DFT results

Task: estimate the DFT (r2SCAN) result for ZnBeSiO4 (I2_12_12_1).
Answer: V/N 10 Å³ per atom

Task: estimate the r2SCAN+rVV10 result for LiTaOF4 (C2/c).
Answer: V/N 13 Å³ per atom

Task: estimate the r2SCAN+rVV10 result for radium barium bromide (RaBa2Br6) (P-62m).
Answer: V/N 34 Å³ per atom

Task: estimate the DFT-PBEsol result for lanthanum iodide (LaI3) (Cmcm).
Answer: V/N 38 Å³ per atom

Q: What does r2SCAN+rVV10 give for ordered LaI2.25Br0.75 (Pmm2)?
A: The V/N is 38 Å³ per atom.

Task: estimate the r2SCAN+D4 result for (PCl3)(POCl3) (P-1).
Answer: V/N 27 Å³ per atom

Q: What does r2SCAN+rVV10 give for calcium lanthanum telluride (CaLa4Te7) (P-3m1)?
A: The V/N is 38 Å³ per atom.

Q: What does DFT (r2SCAN) give for intermetallic NaLi2GdBi2 (P-3m1)?
A: The V/N is 24 Å³ per atom.

Task: estimate the r2SCAN+rVV10 result for TlSi2BTe6 (P1).
Answer: V/N 31 Å³ per atom

Q: What does r2SCAN+rVV10 give for sodium copper beryllium phosphide (Na2CuBe3P3) (R3m)?
A: The V/N is 16 Å³ per atom.

Task: estimate the DFT (r2SCAN) result for strontium manganese arsenide (SrMn2As2) (I4/mmm).
Answer: V/N 22 Å³ per atom

Q: What does r2SCAN+rVV10 give for silver iron chloride (AgFeCl3) (C222_1)?
A: The V/N is 20 Å³ per atom.

Q: What does r2SCAN+rVV10 give for rock-salt BaS (Fm-3m)?
A: The V/N is 33 Å³ per atom.
When it is measured, the volume is 32.58 Å³/atom (diffraction).

Task: estimate the HSEsol result for Li2SnSe2 (P-3m1).
Answer: V/N 22 Å³ per atom

Q: What does DFT (r2SCAN) give for Zr3Be4Te (P-6m2)?
A: The V/N is 16 Å³ per atom.

Q: What does DFT (r2SCAN) give for ordered Ta0.5Nb1.5FeB2 (Amm2)?
A: The V/N is 11 Å³ per atom.